DFT results

HfNI (R-3m), sheet, 2 layers by LDA -> harmonic mean of the directional hole effective masses 0.435 mₑ
δ-gallium selenide (#186) by LDA -> harmonic mean of the directional hole effective masses 0.207 mₑ [measured: GaSe (P63mc): hole mass 1.17 m_e (film, 3 layers, in the basal plane, room-temperature ARPES)]
LiNaNbO6Ta (#146) by PBE -> harmonic mean of the directional hole effective masses 2.748 mₑ
PtS2 (P-3m1), sheet, 4 layers by LDA (remark: doubtful: the gap is so narrow that the bands may be inverted) -> harmonic mean of the directional hole effective masses 1.883 mₑ
Bi2BrI5 (Cm) by PBEsol+D3(BJ) -> harmonic mean of the directional hole effective masses 1.188 mₑ
Ga2SeTe (#160) by revPBE+D3(BJ) -> harmonic mean of the directional hole effective masses 0.140 mₑ
CsNa3O2 (#12) by LDA (remark: doubtful) -> harmonic mean of the directional hole effective masses 4.308 mₑ
Se3TeZn4 (#1) by LDA -> harmonic mean of the directional hole effective masses 0.232 mₑ
TaPO5 (P4/nmm) by LAK (remark: doubtful) -> harmonic mean of the directional hole effective masses 1.870 mₑ
Ga2SeS, sheet by PBE (remark: doubtful) -> harmonic mean of the directional hole effective masses 2.768 mₑ
tetradymite-type Sb2SeTe2, two-dimensional (2D) nanosheet, 2 layers by PBE+D3(BJ) (remark: doubtful) -> harmonic mean of the directional hole effective masses 0.216 mₑ
BrI3P4Sn4 (#8) by rev-vdW-DF2 -> harmonic mean of the directional hole effective masses 0.616 mₑ